Computed values

- ordered CaCu2Te1.5Se0.5 (Cm, #8), 6 GPa: SevenNet-l3i5 (machine-learned potential) average volume per atom 21.1 Å³ per atom
- AgHS (Aem2, #39), +1.5% isotropic strain within the (100) plane: HSE06+D3 theoretical lowest direct band-gap energy E_dir 3.647 eV, energy relative to the unstrained structure 0.038 meV atom⁻¹, average in-plane normal stress (+ tensile, − compressive) 0.234 GPa
- HfZrSnS6 (R3, #146), 1 GPa: SG4 theoretical lowest direct band-gap energy E_dir 0.978 eV
- L12 Pd3Sn (Pm-3m, #221): PBEsol average volume per atom 15.7 Å³ per atom; vs lab value: volume 15.61 Å³/atom (diffraction)
- ordered Cd0.4Zn0.6S0.8Se0.2 (I-4m2, #119): HSE06 theoretical E_gap 2.28 eV
- Cd4Hg2SSe5 (P3m1, #156): PBEsol theoretical E_gap 0.00 eV
- ScHOSe (P2_1/m, #11): GW (G0W0@r²SCAN) theoretical E_gap 2.90 eV
- Y3CuSi2Al3 (P-62m, #189): r2SCAN electronic DOS in a window of about ±0.2 eV centered on the Fermi energy 0.443 states/eV per atom